[PBEsol] Y4Sc2InGaN8 (Cm, monoclinic), under biaxial strain of -3.6% in the (001) plane: longest Ga bond length in the first coordination shell = 2.200 Å, ε⊥ (normal to the (001) plane) = 2.251 %
[PBE] La2MnFeO6 (Fm-3m, cubic) (remark: doubtful): formation energy from the elements = -2.44 eV atom⁻¹
[PET-MAD-S 1.6 (machine-learned potential)] PbSi2CGe2 (P3m1, trigonal): lowest Γ-point phonon frequency excluding acoustic modes (imaginary reported as negative) = 61.00 cm-1
[PBE] YSc4N5 (C2/m, monoclinic): volume per atom = 12.2 Å³/atom
[optB88-vdW] InNbP2I2 (P2/m), at 1.5 GPa: calculated band gap = 0.00 eV
[r2SCAN] K2SnGeI6 (Pm, monoclinic): density = 3.907 g/cm3, ⟨dNN⟩ = 2.977 Å, lattice parameter a = 6.400 Å, b = 8.452 Å, unit-cell edge length c = 8.607 Å, β angle of the conventional unit cell = 109.8 deg
[PBE] TiMo2N3 (P-3m1, trigonal): lattice parameter a = 2.861 Å, unit-cell edge length c = 16.83 Å, density = 7.846 g/cm3, ⟨dNN⟩ = 2.157 Å, minimum distance from Mo to its nearest neighbors = 2.175 Å, longest Mo bond length in the first coordination shell = 2.190 Å
[LAK] TaOTe (Cmmm, orthorhombic) (remark: doubtful: it includes the strain energy of another functional's geometry): formation energy from the elements = -1.22 eV atom⁻¹
[PET-OMat-S (machine-learned potential)] Ga3AlAs3Sb (P3m1), +2.4% biaxial strain in the (10-10) plane: E(ε) − E(0) = 10.29 meV atom⁻¹, ⟨σ∥⟩ (tension positive) = 2.614 GPa
[optB88-vdW] ZrMn6Sn6 (P6/mmm, hexagonal): highest spin moment of any atom = 2.221 Bohr magnetons [experimental value: ordered moment 2.11 μB (powder, for Mn, 2 K, neutron diffraction)]
[SevenNet-l3i5 (machine-learned potential)] ZrSiC2 (P3m1, trigonal): volume per atom = 13.4 Å³/atom
[LDA] hcp Ni (P63/mmc): lowest Γ-point phonon frequency excluding acoustic modes (imaginary reported as negative) = 151.6 cm-1
[PBEsol] In4Ga2P3As3 (Cm, monoclinic), uniaxial strain ∥ [001]: +2% (remark: doubtful: the gap is so narrow that the bands may be crossed or inverted): calculated band gap = 0.09 eV
[HSE03] LaPbAlSnO6 (F-43m, cubic): calculated Eg^dir = 4.787 eV
[PBE] FeNiB2 (Pmn2_1, orthorhombic): longest B bond length in the first coordination shell = 2.196 Å
[PBE] HfZrO4 (Pc, monoclinic), uniaxial strain ∥ [010]: +1%: volume per atom = 11.5 Å³/atom
[rev-vdW-DF2] GaCBr (P-3m1, trigonal): DOS within ~0.2 eV of EF = 0.139 states/eV per atom
[r2SCAN] Sn5Si3 (P-43m): lowest Γ-point phonon frequency excluding acoustic modes (imaginary reported as negative) = 56.52 cm-1
[LAK] Nb2CGa MAX phase (P6_3/mmc, hexagonal): DOS within ~0.2 eV of EF = 0.409 states/eV per atom
[MACE-MPA-0 (machine-learned potential)] Pd3Ni3GeSi2 (P-6, hexagonal): volume per atom = 13.0 Å³/atom
[HSEsol] In2PAs (P-4m2), at 4 GPa: calculated band gap = 0.93 eV
[GFN1-xTB (tight binding)] SnSi5C6 (P3m1, trigonal), uniaxial strain ∥ [1-100]: -1%: volume per atom = 11.5 Å³/atom
[LDA] Ag2MnSnS4 (I-42m, tetragonal): highest spin moment of any atom = 3.756 Bohr magnetons
[SCAN] CaTi2Sn2 (P4/nmm, tetragonal): highest spin moment of any atom = 1.621 Bohr magnetons